Simulation summary

Crystal & Symmetry & Case & Functional & Result & experiment \\
\hline
rhombohedral Li2Co3NbO8 & R-3m & -1% uniaxial strain along [1-100] & PBE & a-axis lattice constant 5.797 angstrom; lattice constant c 14.06 angstrom; ρ 4.976 g cm⁻³; ⟨dNN⟩ 1.925 angstrom; shortest Co–X distance (X in the first shell) 1.923 angstrom; distance from cobalt to the furthest atom in its first coordination sphere 1.951 angstrom & - \\
farringtonite-type Co3P2O8 & - & - & PBE+U & a-axis lattice constant 5.085 angstrom; unit cell dimension b 8.439 angstrom; lattice constant c 8.912 angstrom; angle β between the conventional lattice vectors a and c 120.3 degrees & a = 5.063, b = 8.363, c = 8.789 Å (monoclinic, alpha-Mg3P2O8 type, powder XRD, on the paper's own axes) \\
trigonal MoReS3Se & P3m1 & -1.5% biaxial strain in the (0001) plane & PBE+D3(BJ) & a-axis lattice constant 3.086 angstrom; lattice constant c 12.48 angstrom; ρ 7.378 g cm⁻³; ⟨dNN⟩ 2.413 angstrom; shortest Re–X distance (X in the first shell) 2.361 angstrom; distance from rhenium to the furthest atom in its first coordination sphere 2.591 angstrom & - \\
orthorhombic ordered Hf0.5Ti0.5WO4 & Cmm2 & -1.5% biaxial strain in the (001) plane & PBE & a-axis lattice constant 6.755 angstrom; unit cell dimension b 6.776 angstrom; lattice constant c 6.035 angstrom; ρ 8.681 g cm⁻³; ⟨dNN⟩ 1.982 angstrom; shortest Ti–X distance (X in the first shell) 1.973 angstrom & - \\
AgNbS3 & R3c & +1.2% uniaxial strain along [1-100] & PBEsol & a-axis lattice constant 6.385 angstrom; lattice constant c 16.86 angstrom; ρ 5.021 g cm⁻³; ⟨dNN⟩ 2.360 angstrom; shortest Nb–X distance (X in the first shell) 2.315 angstrom; distance from niobium to the furthest atom in its first coordination sphere 2.634 angstrom & - \\
hexagonal ordered Cr2Ga0.5Al0.5C & P-6m2 & - & PBEsol & a-axis lattice constant 2.826 angstrom; lattice constant c 12.51 angstrom; ρ 6.311 g cm⁻³; ⟨dNN⟩ 2.117 angstrom & - \\
rhombohedral thallium bismuth selenide & R-3m & +1% biaxial strain in the (0001) plane & PBEsol & a-axis lattice constant 4.280 angstrom; lattice constant c 21.82 angstrom; ρ 8.222 g cm⁻³; ⟨dNN⟩ 3.015 angstrom; shortest Se–X distance (X in the first shell) 2.959 angstrom; distance from selenium to the furthest atom in its first coordination sphere 3.185 angstrom & unstrained TlBiSe2 (R-3m): a = 4.25, c = 22.3 Å (x-ray diffraction) \\
HfGeW2O10 & Pmm2 & -3% biaxial strain in the (001) plane & PBEsol & a-axis lattice constant 3.622 angstrom; unit cell dimension b 7.152 angstrom; lattice constant c 6.481 angstrom; ρ 7.702 g cm⁻³; ⟨dNN⟩ 1.829 angstrom; shortest Ge–X distance (X in the first shell) 1.767 angstrom & - \\
tetragonal Pb2TiSnO6 & P4/mmm & at 5 GPa & PBEsol & a-axis lattice constant 3.974 angstrom; lattice constant c 7.899 angstrom; ρ 9.013 g cm⁻³; ⟨dNN⟩ 2.114 angstrom; shortest Ti–X distance (X in the first shell) 1.902 angstrom; distance from titanium to the furthest atom in its first coordination sphere 1.987 angstrom & - \\
hexagonal tungsten disulfide & P6_3/mmc & - & PBE+D3(BJ) & a-axis lattice constant 3.153 angstrom; lattice constant c 12.13 angstrom; ρ 7.888 g cm⁻³; ⟨dNN⟩ 2.408 angstrom; shortest W–X distance (X in the first shell) 2.408 angstrom; distance from tungsten to the furthest atom in its first coordination sphere 2.408 angstrom & a = 3.164, c = 12.35 Å (hexagonal P63/mmc), density = 7.5 g/cm³ (C7) \\
trigonal NaInB2C2 & P-3m1 & - & PBEsol & a-axis lattice constant 2.821 angstrom; lattice constant c 9.433 angstrom; ρ 4.687 g cm⁻³; ⟨dNN⟩ 1.996 angstrom; shortest C–X distance (X in the first shell) 1.629 angstrom; distance from carbon to the furthest atom in its first coordination sphere 1.629 angstrom & - \\
SiO2 & C2 & -2% biaxial strain in the (001) plane & PBE & a-axis lattice constant 7.511 angstrom; unit cell dimension b 11.83 angstrom; lattice constant c 5.002 angstrom; ρ 1.949 g cm⁻³; ⟨dNN⟩ 1.623 angstrom; shortest O–X distance (X in the first shell) 1.610 angstrom & unstrained SiO2 (phase not stated): density = 2.6 g/cm³ (298 K) \\
monoclinic SiGe2N4 & P2_1/m & +2% biaxial strain in the (010) plane & PBEsol & a-axis lattice constant 8.036 angstrom; unit cell dimension b 2.998 angstrom; lattice constant c 8.069 angstrom; ρ 4.506 g cm⁻³; ⟨dNN⟩ 1.793 angstrom; shortest Ge–X distance (X in the first shell) 1.836 angstrom & - \\
Mo2Ni9Ga3 & P-3m1 & - & PBE & a-axis lattice constant 5.132 angstrom; lattice constant c 8.330 angstrom & - \\
orthorhombic LiFeNbO4 & Imma & spins ferromagnetic & PBE & a-axis lattice constant 5.990 angstrom; unit cell dimension b 6.163 angstrom; lattice constant c 8.744 angstrom; ρ 4.521 g cm⁻³; ⟨dNN⟩ 2.023 angstrom & - \\
MgCd2Hg3Te6 & P3m1 & - & r²SCAN & a-axis lattice constant 4.639 angstrom; lattice constant c 22.63 angstrom; ρ 6.365 g cm⁻³; ⟨dNN⟩ 2.831 angstrom & - \\
hexagonal magnesium sulfide & P6_3mc & -1.5% biaxial strain in the (11-20) plane & PBEsol & a-axis lattice constant 3.982 angstrom; lattice constant c 12.77 angstrom; ρ 2.102 g cm⁻³; ⟨dNN⟩ 2.433 angstrom; shortest S–X distance (X in the first shell) 2.431 angstrom; distance from sulfur to the furthest atom in its first coordination sphere 2.443 angstrom & unstrained MgS (cubic, Fm-3m): density = 2.68 g/cm³ (298 K) \\
monoclinic CoBiTe & P2/m & -1.2% uniaxial strain along [100] & PBE & a-axis lattice constant 5.457 angstrom; unit cell dimension b 3.873 angstrom; lattice constant c 6.436 angstrom; ρ 9.673 g cm⁻³; ⟨dNN⟩ 2.581 angstrom; shortest Bi–X distance (X in the first shell) 2.648 angstrom & - \\
Fe3CoNi & Fmm2 & -1.2% biaxial strain in the (100) plane & PBEsol & a-axis lattice constant 2.897 angstrom; unit cell dimension b 3.881 angstrom; lattice constant c 19.32 angstrom; ρ 8.722 g cm⁻³; ⟨dNN⟩ 2.407 angstrom; shortest Co–X distance (X in the first shell) 2.411 angstrom & - \\
tetragonal ordered Cd0.5Zn0.5O & P-4m2 & at 4 GPa & PBEsol & a-axis lattice constant 3.317 angstrom; lattice constant c 4.879 angstrom; ρ 6.489 g cm⁻³; ⟨dNN⟩ 2.013 angstrom; average distance from the Cd site to its 4 nearest neighbors 2.165 angstrom & - \\
trigonal HfMo5CN5 & P3m1 & -2.25% biaxial strain in the (0001) plane & PBE & a-axis lattice constant 2.838 angstrom; lattice constant c 17.39 angstrom; ρ 10.14 g cm⁻³; ⟨dNN⟩ 2.170 angstrom; shortest Mo–X distance (X in the first shell) 2.157 angstrom; distance from molybdenum to the furthest atom in its first coordination sphere 2.201 angstrom & - \\
tetragonal ordered Al0.5Ga0.5N & P4/mmm & - & PBEsol & a-axis lattice constant 2.927 angstrom; lattice constant c 4.143 angstrom; ρ 5.834 g cm⁻³; ⟨dNN⟩ 2.070 angstrom; shortest Al–X distance (X in the first shell) 2.070 angstrom; distance from aluminum to the furthest atom in its first coordination sphere 2.071 angstrom & - \\
YScInN3 & P-3m1 & - & PBE & a-axis lattice constant 3.343 angstrom; lattice constant c 16.24 angstrom; ρ 6.142 g cm⁻³; ⟨dNN⟩ 2.341 angstrom; shortest N–X distance (X in the first shell) 2.285 angstrom; distance from nitrogen to the furthest atom in its first coordination sphere 2.409 angstrom & - \\
trigonal YAl4BN6 & P3m1 & at 3 GPa & PBE & a-axis lattice constant 3.130 angstrom; lattice constant c 15.35 angstrom; ρ 3.719 g cm⁻³; ⟨dNN⟩ 1.845 angstrom; shortest B–X distance (X in the first shell) 1.501 angstrom; distance from boron to the furthest atom in its first coordination sphere 1.501 angstrom & - \\
trigonal Pb2SnNb3O9 & P-3m1 & +0.8% biaxial strain in the (0001) plane & r²SCAN & a-axis lattice constant 5.794 angstrom; lattice constant c 6.893 angstrom; ρ 7.921 g cm⁻³; ⟨dNN⟩ 2.189 angstrom; shortest Sn–X distance (X in the first shell) 2.840 angstrom; distance from tin to the furthest atom in its first coordination sphere 2.897 angstrom & - \\
monoclinic Fe3Pt3PdNi5 & Pm & +1% uniaxial strain along [100] & PBE & a-axis lattice constant 5.326 angstrom; unit cell dimension b 3.689 angstrom; lattice constant c 8.336 angstrom; ρ 12.32 g cm⁻³; ⟨dNN⟩ 2.544 angstrom; shortest Fe–X distance (X in the first shell) 2.475 angstrom & - \\
L12 MnNi3 & Pm-3m & +1% uniaxial strain along [111] & PBE & a-axis lattice constant 3.573 angstrom; ρ 8.409 g cm⁻³; ⟨dNN⟩ 2.517 angstrom; shortest Mn–X distance (X in the first shell) 2.517 angstrom; distance from manganese to the furthest atom in its first coordination sphere 2.537 angstrom; mean transverse normal strain -0.188 % & unstrained MnNi3 (L1_2, Pm-3m): a = 3.59 Å \\
trigonal Li3Cu3PAs & P3m1 & - & PBEsol & a-axis lattice constant 4.067 angstrom; lattice constant c 7.457 angstrom; ρ 4.934 g cm⁻³; ⟨dNN⟩ 2.400 angstrom; shortest As–X distance (X in the first shell) 2.393 angstrom; distance from arsenic to the furthest atom in its first coordination sphere 2.725 angstrom & - \\
orthorhombic KBiHf2O6 & Pmm2 & +1.5% uniaxial strain along [100] & PBEsol & a-axis lattice constant 4.129 angstrom; unit cell dimension b 8.226 angstrom; lattice constant c 4.124 angstrom; ρ 8.311 g cm⁻³; ⟨dNN⟩ 2.141 angstrom; shortest O–X distance (X in the first shell) 1.989 angstrom & - \\
monoclinic Nb3V3S8 & Pm & +2.4% biaxial strain in the (100) plane & PBEsol & a-axis lattice constant 9.184 angstrom; unit cell dimension b 3.354 angstrom; lattice constant c 9.502 angstrom; ρ 4.552 g cm⁻³; ⟨dNN⟩ 2.388 angstrom; shortest S–X distance (X in the first shell) 2.339 angstrom & - \\
monoclinic GeSi2N4 & Pm & +3% biaxial strain in the (001) plane & PBE & a-axis lattice constant 8.019 angstrom; unit cell dimension b 3.074 angstrom; lattice constant c 7.748 angstrom; ρ 3.748 g cm⁻³; ⟨dNN⟩ 1.772 angstrom; shortest Si–X distance (X in the first shell) 1.740 angstrom & - \\
trigonal In3GaAl2N6 & P3m1 & -2% uniaxial strain along [0001] & PBEsol & a-axis lattice constant 3.350 angstrom; lattice constant c 16.01 angstrom; ρ 5.893 g cm⁻³; ⟨dNN⟩ 1.983 angstrom; shortest Ga–X distance (X in the first shell) 1.936 angstrom; distance from gallium to the furthest atom in its first coordination sphere 2.011 angstrom & - \\